At the DFT (PBEsol) level, SnPb2S2Se (I4/mmm, #139) ((001) in-plane biaxial strain of +1.5%) shows a volume of 26.5 Å3/atom. At the DFT (PBEsol) level, InGa2N3 (I-4m2, #119) shows a volume of 12.7 Å3/atom. According to DFT (PBEsol), GaBP2 (R3m, #160) (uniaxial strain ε = +4.5% along [11-20]) has a volume of 16.1 Å3/atom. In the lab, AuLuGe (P63mc) at ambient pressure shows a volume of 19.68 Å³/atom (diffraction). At the RPBE level, AuLuGe (P6_3mc, #186) (external pressure of 8 GPa) shows a volume of 19.6 Å3/atom. At the PET-OMAD-S (machine-learned potential) level, Al2PSb (P-4m2, #115) shows a volume of 24.4 Å3/atom. In the lab, Re (P63/mmc) shows a volume of 14.71 Å³/atom (diffraction). According to DFT (PBEsol), hcp Re (P6_3/mmc, #194) has a volume of 14.6 Å3/atom. Experiment gives unstrained GaN (P63mc) a volume of 11.52 Å³/atom (diffraction). According to DFT (PBEsol), hexagonal GaN (uniaxial strain ε = -3% along [0001]) has a volume of 11.2 Å3/atom. According to PET-MAD-S 1.6 (machine-learned potential), rock-salt SnAs (Fm-3m, #225) (external pressure of 1.5 GPa) has a volume of 23.4 Å3/atom. As measured, NaCsS (P4/nmm) has a volume of 30.43 Å³/atom (diffraction). According to PET-MAD-S 1.6 (machine-learned potential), NaCsS (P4/nmm, #129) has a volume of 29.9 Å3/atom. According to DFT (LDA), Nb2C (P-3m1, #164) has a volume of 13.6 Å3/atom. At the DFT (PBEsol) level, rock-salt SrTe shows a volume of 36.2 Å3/atom. At the DFT (r2SCAN) level, ScGe (Cmcm, #63) shows a volume of 19.1 Å3/atom. As measured, Mo (Im-3m) at ambient pressure has a volume of 15.58 Å³/atom (diffraction). At the DFT (r2SCAN) level, body-centered cubic Mo (external pressure of 5 GPa) shows a volume of 15.4 Å3/atom. Experiment gives Ni2Sc (Fd-3m) a volume of 13.72 Å³/atom (diffraction). According to PET-OMAD-S (machine-learned potential), cubic Laves phase Ni2Sc has a volume of 13.2 Å3/atom. According to DFT (PBEsol), β-AlLi (uniaxial strain ε = -2% along [110]) has a volume of 15.6 Å3/atom. When unstrained Ag (Fm-3m) is measured, the volume is 17.05 Å³/atom (293 K, diffraction). At the EAM (force field) level, 3C-Ag ((001) in-plane biaxial strain of -1.5%) shows a volume of 16.9 Å3/atom. In experiments on RhCuO2 (R-3m), the volume is 11.71 Å³/atom (diffraction). According to PET-OMAD-S (machine-learned potential), 3R-RhCuO2 has a volume of 11.5 Å3/atom. At the DFT (PBEsol) level, BiAgMg (F-43m, #216) shows a volume of 24.3 Å3/atom. Measurements on Ca3NSb (Pm-3m) find a volume of 22.87 Å³/atom (diffraction). According to PET-OMAD-S (machine-learned potential), cubic antiperovskite Ca3NSb has a volume of 22.1 Å3/atom. According to rev-vdW-DF2, Ge2STe (R3m, #160) has a volume of 23.8 Å3/atom. According to PET-OMAD-S (machine-learned potential), Al2InPAs2 (I-4m2, #119) has a volume of 23.6 Å3/atom. According to DFT (PBE), B1 HfC (uniaxial strain ε = +3% along [001]) has a volume of 12.8 Å3/atom. Experimentally, unstrained Na2Te (Fm-3m) has a volume of 32.42 Å³/atom (diffraction). At the SCAN level, antifluorite Na2Te (uniaxial strain ε = -0.8% along [110]) shows a volume of 31.7 Å3/atom. As measured, AgMg (Pm-3m) has a volume of 17.64 Å³/atom (diffraction). According to DFT (PBEsol), B2 AgMg has a volume of 17.7 Å3/atom.